Calculated properties

Q: What does rSCAN give for CsInI2 [C2/c]?
A: The calculated band-gap energy is 2.59 eV.

Task: estimate the DD-RSH-CAM result for MgNaAgSnS4 [I-4] (+2.4% uniaxial strain along [001]).
Answer: calculated band-gap energy 3.36 eV

Task: estimate the evGW@r²SCAN result for beta-GaSe [P63/mmc].
Answer: calculated band-gap energy 2.26 eV
Experiment gives it a band gap of 2.0 eV.

Task: estimate the HSE06+D3(BJ) result for gray As (-3% uniaxial strain along [11-20], other dimensions held).
Answer: calculated band-gap energy 0.00 eV
Experimentally, unstrained As (amorphous) has a band gap of 1.18 eV (300 K).

Task: estimate the HSE03+SOC result for orthorhombic Mn2TaTi4V3 [Amm2] (+1% uniaxial strain along [100]).
Answer: calculated band-gap energy 0.00 eV

Task: estimate the TASK result for orthorhombic Ac2Lu2S5Te [Amm2].
Answer: calculated band-gap energy 1.21 eV

Q: What does BEEF-vdW give for Rh2Sn3Ge [Fmm2] (on the lattice of Rh2InSn3)?
A: The calculated band-gap energy is 0.00 eV.

Q: What does HSE06@PBE give for rhombohedral BrCa2N [R-3m]?
A: The calculated band-gap energy is 3.72 eV.

Task: estimate the hybrid DFT (HSE06) result for rhombohedral Al5N3P2 [R-3m].
Answer: calculated band-gap energy 0.00 eV

Q: What does BLYP give for rhombohedral perovskite KNbO3 (+1.5% uniaxial strain along [11-20])?
A: The calculated band-gap energy is 2.13 eV.

Task: estimate the DD-r²SCANH result for monoclinic I3SbZn3 [Pm].
Answer: calculated band-gap energy 2.43 eV

Q: What does DFT (LDA) give for orthorhombic Al2AsIn2N2P [Pmm2] (+2% biaxial strain in the (100) plane)?
A: The calculated band-gap energy is 0.00 eV.

Task: estimate the HSE12+SOC result for trigonal AlAs2Bi2In3 [P3m1] (on the lattice of In3AlAs2Sb2).
Answer: calculated band-gap energy 0.00 eV

Task: estimate the hybrid DFT (HSE06) result for trigonal Cd2PbSTe2 [P3m1].
Answer: calculated band-gap energy 1.04 eV

Q: What does hybrid DFT (HSE06) give for Hf4IrAu [P4/mmm] (+3% uniaxial strain along [001], other dimensions held)?
A: The calculated band-gap energy is 0.00 eV.

Task: estimate the DFT (LDA) result for Mg4SeO3 [Pm-3m].
Answer: calculated band-gap energy 3.35 eV

Task: estimate the DFT (PBEsol) result for Sr6SnGeNF [F-43m] (on the lattice of Sr6SnPbNF).
Answer: calculated band-gap energy 0.00 eV

Q: What does hybrid DFT (HSE06) give for rhombohedral Hf2In2N [R-3m] (at 8 GPa)?
A: The calculated band-gap energy is 0.00 eV.

Task: estimate the HISS result for rhombohedral CuPd [R-3m] (on the lattice of PdAg).
Answer: calculated band-gap energy 0.00 eV
In the lab, unstrained CuPd (Pm-3m) shows a band gap of 0 eV (metallic, no gap).

Q: What does DFT (PBEsol) give for W2CuPd3 [Pmm2] (on the lattice of W2PtPd3)?
A: The calculated band-gap energy is 0.00 eV.

Q: What does hybrid DFT (HSE06) give for zircon DyO4V?
A: The calculated band-gap energy is 4.04 eV.
Experimentally, DyO4V (I41/amd) has an optical gap of 3.72 eV (roughly, at an unstated temperature, by diffuse reflectance, on a polycrystal).

Task: estimate the hybrid DFT (HSE06) result for monoclinic O3Ta2 [C2/c].
Answer: calculated band-gap energy 0.00 eV

Task: estimate the hybrid DFT (HSE06) result for tetragonal CFe2 [I4/mcm] (on the lattice of Fe2B).
Answer: calculated band-gap energy 0.00 eV

Task: estimate the DD-PBE0 result for rhombohedral ClLiSeZn [R3m].
Answer: calculated band-gap energy 3.71 eV